Simulation summary

LiVS2 (space group P63mc, hexagonal); r2SCAN+rVV10; V/N: 16 Å^3/atom [lab value: LiVS2 (P-3m1): volume 15.19 Å³/atom (diffraction)]
Y2SnSe2 (space group P4/nmm, tetragonal); rev-vdW-DF2; formation energy from the elements: -1.5 eV atom⁻¹
4H-Ag; r²SCAN; K0: 103 GPa [lab value: Ag (fcc, Fm-3m): bulk modulus 101 GPa (298 K)]
Cd7SiAs6 (space group P213, cubic); r2SCAN+rVV10; mass density: 6.17 g/cc; energy relative to competing phases: 24 meV per atom; cohesive energy of the solid: 2.46 eV atom⁻¹
CsPt2SnGe (space group I4mm, tetragonal); GGA-PBEsol; smallest principal value of the plasma frequency tensor: 2.18 eV; ħω_p (largest principal component): 3.72 eV; ωp (E ∥ a): 3.72 eV; plasma energy along the b direction: 3.72 eV; c-axis plasma energy ħω_p: 2.18 eV; rms Fermi velocity: 5.68 10⁵ m/s
GdTiTaO6 (space group Pna21, orthorhombic), temperature: 300; r2SCAN+U; four-phonon scattering fraction for heat-carrying modes at 300 K from the Boltzmann transport equation with r2SCAN+U: 4.1 %; r2SCAN+U BTE phonon MFP at 50% thermal conductivity accumulation at 300 K: 44.5 nm
KTiO(NO3)3 (space group P21, monoclinic); r2SCAN+rVV10; total magnetic moment per atom: 0.0 μB/atom
Li6Cu2ZnGe3 (space group Imm2, orthorhombic); r2SCAN+rVV10; K0: 66 GPa
delafossite CuScO2 (space group R-3m); r2SCAN+U, quasi-harmonic to first order; αV/3 (300 K, r2SCAN+U): 4.0 ×10⁻⁶ K⁻¹; linear expansion coefficient α averaged over 300–1000 K using r2SCAN with a Hubbard U correction: 5.4 ×10⁻⁶ K⁻¹; r2SCAN+U Grüneisen parameter γ at 300 K: 0.65; isochoric thermal pressure coefficient γV at 300 K from r2SCAN with a Hubbard U correction: 1.65 MPa/K; coefficient of linear thermal expansion (CLTE) in the a direction at 300 K calculated with r²SCAN+U: 5.9 ×10⁻⁶ K⁻¹; b-axis thermal expansion coefficient at 300 K (r2SCAN+U): 5.9 ×10⁻⁶ K⁻¹
Zn5Ga12O2N14 (space group Imm2, orthorhombic); r²SCAN; mass density: 5.33 g/cc; energy relative to competing phases: 86 meV per atom
SrPbIn4I8 (space group I-4, tetragonal); r2SCAN+rVV10; mass density: 5.56 g/cc; cohesive energy of the solid: 2.78 eV atom⁻¹
Cu3NiO6 (space group Cmmm, orthorhombic), (021) surface; r²SCAN; vacuum work function: 6.4 eV
ZrNb2W (space group Fm-3m, cubic), (210) surface; GGA-PBEsol; E_surf: 2.4 J m⁻²
LaSeS (space group P21/c, monoclinic), start: HSE06; G₀W₀@HSE06 with spin-orbit coupling; calculated bandgap energy: 0.7 eV
WOCl2 (space group C2/m, monoclinic); HSE06+D3; mass density: 6.11 g/cc [lab value: WOCl2 (monoclinic): density 5.92 g/cm³]
LaCu4P3 (space group P4/nmm, tetragonal), (103) surface; r²SCAN; vacuum work function: 3.6 eV
Cu3TiTe3I (space group R3m), temperature: 300, bands: hse06, carriers: electrons, doping: 19; r2SCAN's bands fitted to HSE06's (with spin-orbit coupling); HSE06+SOC band gap of the bands used: 1.48 eV
CsSnBi (space group P63mc), (11-20) surface; r²SCAN; E_surf: 0.3 J m⁻²
Cs3MnO3 (space group P-1, triclinic); r2SCAN+U; G: 12 GPa; Young's modulus: 33 GPa
HfBeSi (space group P63/mmc), (11-24) surface; r²SCAN; E_surf: 2.2 J m⁻²
RbZnBrCl2 (space group Pnma, orthorhombic); HSE; calculated minimum vertical gap between the valence and conduction bands: 5.10 eV
CuCo2O4 (space group I41/amd, tetragonal); r2SCAN+U (remark: with a line 82% as strong at 579 cm⁻¹); ν (strongest IR line): 654 cm⁻¹
Li3Ba2NbN4 (space group C2/c, monoclinic); r2SCAN with the gap of HSE06, with independent particles; max. principal RI (λ = 450 nm): 2.62
BaS8 (space group P2/c, monoclinic); r²SCAN; lowest r2SCAN phonon frequency among zone-center optical and cell-doubling modes: 14 cm⁻¹